Volume: theory against experiment

### Ba2Fe6O11 (Pnnm)
| source | value | notes |
|---|---|---|
| r²SCAN+U | 14.08 Å³/atom | calculated |
| DFT-r2SCAN | 13.89 Å³/atom | calculated |
| measured | 13.97 Å³/atom | diffraction |

### Cu5(SeO3)4Cl2 (P21/c)
| source | value | notes |
|---|---|---|
| DFT-r2SCAN | 14.96 Å³/atom | calculated |
| r²SCAN+U | 14.97 Å³/atom | calculated |
| measured | 14.88 Å³/atom | 293 K, diffraction |

### Cs3Ta2AsS11 (P21/c)
| source | value | notes |
|---|---|---|
| r²SCAN+rVV10 | 28.18 Å³/atom | calculated |
| measured | 27.89 Å³/atom | 100 K, diffraction |

### C5H4ClGeNOS (P21/c)
| source | value | notes |
|---|---|---|
| r²SCAN+rVV10 | 13.23 Å³/atom | calculated |
| measured | 13.65 Å³/atom | 100 K, diffraction |

### Li2Cu5Si4O14 (P-1)
| source | value | notes |
|---|---|---|
| r²SCAN+U | 10.81 Å³/atom | calculated |
| DFT-r2SCAN | 10.83 Å³/atom | calculated |
| r²SCAN+U+rVV10 | 10.61 Å³/atom | calculated |
| DFT-HSE06 | 11.09 Å³/atom | calculated |
| measured | 10.82 Å³/atom | diffraction |

### C7H7Cl2CuNO (P-1)
| source | value | notes |
|---|---|---|
| r²SCAN+rVV10 | 10.87 Å³/atom | calculated |
| measured | 11.59 Å³/atom | 297 K, diffraction |

### Y-124 (Ba2YCu4O8)
| source | value | notes |
|---|---|---|
| DFT-PBE | 13.84 Å³/atom | calculated |
| DFT-r2SCAN | 13.43 Å³/atom | calculated |
| DFT (LDA) | 12.68 Å³/atom | calculated |
| revPBE | 14.26 Å³/atom | calculated |
| PBE0 | 13.58 Å³/atom | calculated |
| measured | 13.47 Å³/atom | diffraction |

### 1T-TiS2
| source | value | notes |
|---|---|---|
| DFT-PBEsol | 18.28 Å³/atom | calculated |
| DFT (LDA) | 17.26 Å³/atom | calculated |
| DFT-HSE06 | 21.84 Å³/atom | calculated |
| optPBE-vdW | 19.93 Å³/atom | calculated |
| DFT-r2SCAN | 20.2 Å³/atom | calculated |
| measured | 18.96 Å³/atom | diffraction |
| measured | 19.14 Å³/atom | diffraction |

### purple plague (AuAl2) (Fm-3m)
| source | value | notes |
|---|---|---|
| PET-OMAD-S (machine-learned potential) | 18.04 Å³/atom | calculated |
| DFT-r2SCAN | 18.09 Å³/atom | calculated |
| DFT-HSE06 | 18.15 Å³/atom | calculated |
| DFT-PBE | 18.53 Å³/atom | calculated |
| DFT-PBEsol | 18.03 Å³/atom | calculated |
| measured | 18.00 Å³/atom | diffraction |

### YCo3Ga2 (P6/mmm)
| source | value | notes |
|---|---|---|
| DFT-r2SCAN | 14.81 Å³/atom | calculated |
| DFT-PBE | 14.88 Å³/atom | calculated |
| measured | 15.18 Å³/atom | diffraction |

### Nd3Si2O8Cl (Pnma)
| source | value | notes |
|---|---|---|
| DFT-r2SCAN | 14.69 Å³/atom | calculated |
| measured | 14.52 Å³/atom | diffraction |

### CdI2-type FeBr2 (P-3m1)
| source | value | notes |
|---|---|---|
| DFT-PBE | 28.9 Å³/atom | calculated |
| rev-vdW-DF2 | 24.21 Å³/atom | calculated |
| r²SCAN+rVV10 | 24.6 Å³/atom | calculated |
| rVV10 | 25.03 Å³/atom | calculated |
| DFT (LDA) | 22.46 Å³/atom | calculated |
| measured | 25.63 Å³/atom | 293 K, diffraction |

### C3H7NO2S (P21/c)
| source | value | notes |
|---|---|---|
| r²SCAN+rVV10 | 9.58 Å³/atom | calculated |
| measured | 9.97 Å³/atom | 298 K, diffraction |

### NdTiGe (P4/nmm)
| source | value | notes |
|---|---|---|
| DFT-r2SCAN | 22.69 Å³/atom | calculated |
| DFT-PBE | 22.66 Å³/atom | calculated |
| PET-OMat-S (machine-learned potential) | 22.69 Å³/atom | calculated |
| DFT-PBEsol | 21.41 Å³/atom | calculated |
| measured | 22.06 Å³/atom | diffraction |

### SiO2 (P213)
| source | value | notes |
|---|---|---|
| DFT-PBEsol | 15.39 Å³/atom | calculated |
| DFT-PBE | 15.79 Å³/atom | calculated |
| DFT (LDA) | 12.71 Å³/atom | calculated |
| non-SCC DFTB (tight binding) | 14.12 Å³/atom | calculated |
| DFT-r2SCAN | 14.88 Å³/atom | calculated |
| measured | 15.29 Å³/atom | diffraction |

### RbAgUSe3 (Cmcm)
| source | value | notes |
|---|---|---|
| DFT-PBE | 29.86 Å³/atom | calculated |
| r²SCAN+rVV10 | 28.42 Å³/atom | calculated |
| measured | 28.27 Å³/atom | 153 K, diffraction |